With PBE, we obtain for Ni<sub>3</sub>Pt<sub>4</sub>Pd (space group P4mm) a volume of 13.9 A^3/atom. Calculations on shandite SnInCo<sub>3</sub>S<sub>2</sub> with PBE yield a volume of 15.8 A^3/atom. Calculations on MoReS2Se2 (space group P-6m2) with rev-vdW-DF2 yield a volume of 18.7 A^3/atom. Calculations on WHfO<sub>5</sub> (space group Pmn2<sub>1</sub>) (pressure: 16 GPa) with TPSS yield a volume of 13.4 A^3/atom. With PBE+D4, we obtain for wurtzite GaP a volume of 20.0 A^3/atom. In the lab, GaP (F-43m) shows a volume of 20.24 Å³/atom (diffraction). With PET-MAD-S 1.6 (machine-learned potential), we obtain for ordered Ge<sub>0.25</sub>Si<sub>0.75</sub>O<sub>2</sub> (space group C2/m) (biaxially strained by +3% in the (100) plane) a volume of 8.4 A^3/atom. With PBEsol, we obtain for In<sub>3</sub>SbAs<sub>2</sub> (space group P3m1) a volume of 30.3 A^3/atom. Calculations on GaIn5N6 (space group P3m1) with PET-MAD-S 1.6 (machine-learned potential) yield a volume of 14.9 A^3/atom. Calculations on Al<sub>4</sub>TeSe<sub>2</sub>S (space group P3m1) with PBE+D3(BJ) yield a volume of 25.1 A^3/atom. With r²SCAN, we obtain for TaSiAs (space group P4/nmm) (biaxially strained by +1% in the (001) plane) a volume of 16.3 A^3/atom. In the lab, unstrained TaSiAs (P4/nmm) shows a volume of 16.03 Å³/atom (diffraction). Calculations on ZnSe with PBE yield a volume of 23.6 A^3/atom. As measured, it has a volume of 22.55 Å³/atom (diffraction). With PET-OMAD-S (machine-learned potential), we obtain for TiGeSi (space group Fdd2) (at 1.5 GPa) a volume of 14.5 A^3/atom. Calculations on AuSbS<sub>2</sub> (space group R-3m) with PET-OMat-S (machine-learned potential) yield a volume of 21.0 A^3/atom. Calculations on Ga<sub>3</sub>PNSb (space group P3m1) with PBEsol yield a volume of 19.6 A^3/atom. With r²SCAN, we obtain for LiH2OCl (space group Cmcm) (+0.75% biaxial strain in the (100) plane) a volume of 11.2 A^3/atom. Measurements on unstrained LiH2OCl (Cmcm) find a volume of 11.26 Å³/atom (173 K, diffraction). With PET-OMat-S (machine-learned potential), we obtain for L12 NiPt3 (space group Pm-3m) (remark: not the ground state) a volume of 14.5 A^3/atom. With PBE, we obtain for PbTaSe<sub>2</sub> (space group P-6m2) (uniaxial [11-20] strain of -1%) a volume of 24.8 A^3/atom. Experimentally, unstrained PbTaSe2 (P-6m2) has a volume of 23.96 Å³/atom (diffraction). Calculations on Ga3As2Sb (space group I-4m2) with PET-MAD-S 1.6 (machine-learned potential) yield a volume of 24.8 A^3/atom. Calculations on Ag<sub>3</sub>AsSe<sub>3</sub> (space group R3c) (biaxially strained by +0.5% in the (0001) plane) with PBEsol yield a volume of 22.3 A^3/atom. Measurements on unstrained Ag3AsSe3 (R3c) find a volume of 23.06 Å³/atom (diffraction). Calculations on MgZn3O4 (space group I-42m) (+1.5% biaxial strain in the (001) plane) with rigid-ion Morse (force field) yield a volume of 11.8 A^3/atom. Calculations on vacancy-ordered double perovskite Cs<sub>2</sub>TeCl<sub>6</sub> (biaxially strained by -1% in the (001) plane) with PBEsol yield a volume of 31.1 A^3/atom. Experimentally, unstrained Cs2TeCl6 (Fm-3m) has a volume of 31.65 Å³/atom (diffraction). Calculations on Ga<sub>2</sub>MgS<sub>2</sub>Se<sub>2</sub> (space group C2) (biaxially strained by +1.5% in the (001) plane) with CHGNet 0.3.0 (machine-learned potential) yield a volume of 25.2 A^3/atom. Calculations on TiCoSi4 (space group F222) (at 20 GPa) with PBEsol yield a volume of 11.5 A^3/atom. With PBEsol, we obtain for zincblende CuBr (biaxially strained by +2% in the (001) plane) a volume of 22.0 A^3/atom. As measured, unstrained CuBr (F-43m) has a volume of 23.09 Å³/atom (diffraction). With PET-OMAD-S (machine-learned potential), we obtain for ordered W<sub>0.75</sub>Mo<sub>0.25</sub>O<sub>3</sub> (space group Pmm2) (uniaxial [010] strain of +2.4%) a volume of 14.0 A^3/atom. With LDA, we obtain for NbTaNa<sub>2</sub>O<sub>6</sub> (space group R3) (biaxially strained by +2% in the (0001) plane) a volume of 12.7 A^3/atom. With EAM (force field), we obtain for PtNi2 (space group P-3m1) a volume of 12.0 A^3/atom. With PBEsol, we obtain for Bi<sub>3</sub>Al<sub>2</sub>Ga (space group Imm2) a volume of 31.9 A^3/atom. Calculations on Mo<sub>8</sub>N<sub>5</sub> (space group Cmmm) with PET-OMat-S (machine-learned potential) yield a volume of 11.6 A^3/atom. With PET-OMAD-S (machine-learned potential), we obtain for ordered Ta<sub>0.5</sub>Nb<sub>0.5</sub>N (space group P-6) a volume of 11.3 A^3/atom. With PBEsol, we obtain for Bi<sub>2</sub>Mg<sub>2</sub>Ca (space group P-3m1) a volume of 29.5 A^3/atom. Measurements on it find a volume of 29.57 Å³/atom (173 K, diffraction). With LAK, we obtain for TiTa<sub>3</sub>Si<sub>8</sub> (space group C222) (uniaxial [010] strain of +1.2%) a volume of 14.6 A^3/atom.